First-principles data

crystal & symmetry & system & method & remark & mean atomic volume [Å^3/atom] & observed \\
\hline
AgNiW2 & #47 & - & PBE & - & 15.1 & - \\
C3NTi4 & #166 & -0.75% biaxial strain in the (0001) plane & MACE-MPA-0 (machine-learned potential) & - & 9.9 & - \\
Ba2MoO6Zn & #225 & - & r2SCAN & - & 13.3 & - \\
AlCo2Ta & #123 & - & SevenNet-l3i5 (machine-learned potential) & doubtful: it relaxed to a cell whose proportions differ from the given one's by over 8% & 13.0 & - \\
AuCu2In3 & #164 & - & LAK & - & 21.5 & - \\
Ni3Sb & #221 & - & PBE & - & 13.0 & Ni3Sb (Pmmn): volume = 13.02 Å³/atom (diffraction) \\
Co3NiSi8 & Pmmm & +3% uniaxial strain along [001] & PBE & - & 13.0 & - \\
yttrium niobate (YNbO4) & #65 & at 1.5 GPa & MACE-MPA-0 (machine-learned potential) & - & 13.6 & YNbO4 (C2/c) at ambient pressure: volume = 12.36 Å³/atom (diffraction) \\
silicon carbide (SiC) & #44 & -3% biaxial strain in the (001) plane & PBE & - & 10.5 & unstrained SiC (R3m): volume = 10.33 Å³/atom (diffraction) \\
CuPt-ordered Ga0.5In0.5Sb & - & - & PBEsol & - & 31.4 & - \\
AlCu2O4Sc & #12 & - & PBE+U & - & 11.7 & - \\
α-I3InO9 & - & - & PBEsol & - & 15.7 & volume = 15.97 Å³/atom (293 K, diffraction) \\
lead(II) bromide (PbBr2) & #186 & - & rVV10 & - & 35.5 & PbBr2 (Pnma): volume = 30.32 Å³/atom (diffraction) \\
iron(II) selenide (FeSe) & #194 & -1.5% uniaxial strain along [1-100] & PBEsol & - & 14.7 & unstrained FeSe (P63/mmc): volume = 17.06 Å³/atom (diffraction) \\
AlHf3SnZr3 & #148 & - & PBEsol & - & 20.8 & - \\
manganese arsenide (MnAs) & #62 & -1.5% biaxial strain in the (001) plane & PET-OMat-S (machine-learned potential) & - & 14.0 & - \\